First-principles data

Compound; Space group; System; Functional; Calculated band-gap energy [eV]; experiment
Mg3P2Te; P6322; -; r2SCANh; 1.32; -
LuMnO3; Pnma; -; r2SCAN+U; 0.54; LuMnO3 (P63cm): band gap = 1.1 eV (single crystal, onset of optical conductivity)
Cs2PdBr5; Cmcm; -; HSE; 0.00; -
Cs3ZnP2H; Cm; start: HSE06; GW (G0W0 from HSE06); 2.68; -